{"compound": "Ga2TeSe", "space_group": "P-6m2", "method": "PBE+rVV10L", "remark": "doubtful: the gap is so narrow that the bands may be crossed or inverted", "calculated smallest direct gap [eV]": 0.142, "experimental value": "GaTe0.5Se0.5 (alloy, monoclinic, C2/m): band gap 1.8 eV (nanostructure, photoluminescence)"}
{"compound": "Ag8Ca3", "space_group": "Im-3m", "method": "MACE-MPA-0 (machine-learned potential)", "volume [Å³ per atom]": 23.2}
{"compound": "In2CuSn", "space_group": "C2/m", "system": "at 1.5 GPa", "method": "PBEsol", "longest distance from Cu to its first shell of neighbours [Å]": 2.691, "change in volume [%]": -2.335}
{"compound": "WMoSe2Te2", "space_group": "Pm", "system": "+1.8% shear strain between [100] and [010]", "method": "PBE", "calculated band gap [eV]": 0.00}